{"compound": "orthorhombic FeNiPdPt", "space_group": "Cmmm", "system": "biaxial ε_∥ = +1.5%, (001) plane", "method": "PET-OMat-S (machine-learned potential)", "cell volume per atom [Å^3/atom]": 13.9}
{"compound": "orthorhombic ordered Ta0.5Nb0.5As0.5P0.5", "space_group": "Imm2", "system": "biaxial ε_∥ = -3.6%, (010) plane", "method": "optB86b-vdW", "cell volume per atom [Å^3/atom]": 16.1}
{"compound": "Sb2WO6", "space_group": "Aea2", "system": "+4.5% biaxial strain in the (010) plane", "method": "rSCAN", "remark": "doubtful", "cell volume per atom [Å^3/atom]": 13.8, "experiment": "unstrained Sb2WO6 (P-1): volume 14.04 Å³/atom (295 K, diffraction)"}
{"compound": "orthorhombic ordered GeS0.25Se0.5Te0.25", "space_group": "Pmmm", "method": "DFT (PBEsol)", "cell volume per atom [Å^3/atom]": 22.0}
{"compound": "cubic I3LiPb", "space_group": "Pm-3m", "method": "DFT-LDA", "cell volume per atom [Å^3/atom]": 46.9}
{"compound": "hexagonal ordered Sn1.5Si1.5P4", "space_group": "P-6", "method": "PET-OMat-S (machine-learned potential)", "cell volume per atom [Å^3/atom]": 25.6}
{"compound": "tetragonal Br2GeIRb", "space_group": "P4/mmm", "method": "PBE+SOC", "cell volume per atom [Å^3/atom]": 37.1}
{"compound": "Ta2Nb2ZrWN6", "space_group": "P-6", "method": "PET-OMat-S (machine-learned potential)", "cell volume per atom [Å^3/atom]": 11.8}
{"compound": "hexagonal ordered W0.5Mo0.5Se2", "space_group": "P-6m2", "system": "biaxial ε_∥ = +1.2%, (0001) plane", "method": "GFN1-xTB (tight binding)", "cell volume per atom [Å^3/atom]": 19.8}
{"compound": "tetragonal GeO2", "space_group": "P43212", "method": "r2SCAN meta-GGA", "cell volume per atom [Å^3/atom]": 14.7, "experiment": "GeO2 (P42/mnm): volume 9.26 Å³/atom (diffraction)"}
{"compound": "HgSe", "space_group": "P3221", "method": "r²SCAN+rVV10", "cell volume per atom [Å^3/atom]": 26.1, "experiment": "HgSe (F-43m): volume 28.07 Å³/atom (diffraction)"}
{"compound": "orthorhombic GaTa", "space_group": "Cmmm", "method": "DFT (PBE)", "cell volume per atom [Å^3/atom]": 16.8}
{"compound": "Sb6AlP4As3", "space_group": "R3m", "method": "DFT (PBEsol)", "cell volume per atom [Å^3/atom]": 30.1}
{"compound": "orthorhombic Hf2InLiO6", "space_group": "Pmm2", "system": "12 GPa", "method": "DFT (PBEsol)", "cell volume per atom [Å^3/atom]": 12.2}
{"compound": "tetragonal CaSe8Te2Zn", "space_group": "I-4", "system": "4 GPa", "method": "PET-OMat-S (machine-learned potential)", "cell volume per atom [Å^3/atom]": 25.0}
{"compound": "rhombohedral AlAsBSb", "space_group": "R3m", "system": "biaxial ε_∥ = -0.75%, (0001) plane", "method": "r2SCAN meta-GGA", "cell volume per atom [Å^3/atom]": 21.0}
{"compound": "tetragonal O5Rb2Sn2", "space_group": "P4/mmm", "system": "under uniaxial strain of +2.4% in the [100] direction", "method": "DFT (PBEsol)", "cell volume per atom [Å^3/atom]": 16.3}
{"compound": "rhombohedral GeMgN2", "space_group": "R-3m", "system": "under uniaxial strain of +0.8% in the [0001] direction", "method": "PET-MAD-S 1.6 (machine-learned potential)", "cell volume per atom [Å^3/atom]": 9.4}
{"compound": "rock-salt SeSn", "space_group": "Fm-3m", "method": "TPSS", "cell volume per atom [Å^3/atom]": 27.5, "experiment": "volume 27.27 Å³/atom (diffraction)"}
{"compound": "rhombohedral C3Si3Sn2Ti2", "space_group": "R3m", "method": "MACE-MPA-0 (machine-learned potential)", "cell volume per atom [Å^3/atom]": 15.6}
{"compound": "orthorhombic AlCo2Fe", "space_group": "Cmcm", "method": "MACE-MPA-0 (machine-learned potential)", "cell volume per atom [Å^3/atom]": 11.7}
{"compound": "orthorhombic AgNO2", "space_group": "Imm2", "method": "r²SCAN+D4", "cell volume per atom [Å^3/atom]": 12.9, "experiment": "volume 14.10 Å³/atom (diffraction)"}
{"compound": "hexagonal C2CrMo", "space_group": "P63/mmc", "system": "biaxial ε_∥ = -1%, (0001) plane", "method": "PET-OMat-S (machine-learned potential)", "cell volume per atom [Å^3/atom]": 9.3}
{"compound": "orthorhombic CdLi2S4Sn", "space_group": "Pmn21", "system": "biaxial ε_∥ = +3%, (010) plane", "method": "DFT (PBE)", "cell volume per atom [Å^3/atom]": 24.2, "experiment": "unstrained CdLi2S4Sn (Pmn21): volume 22.48 Å³/atom (296 K, diffraction)"}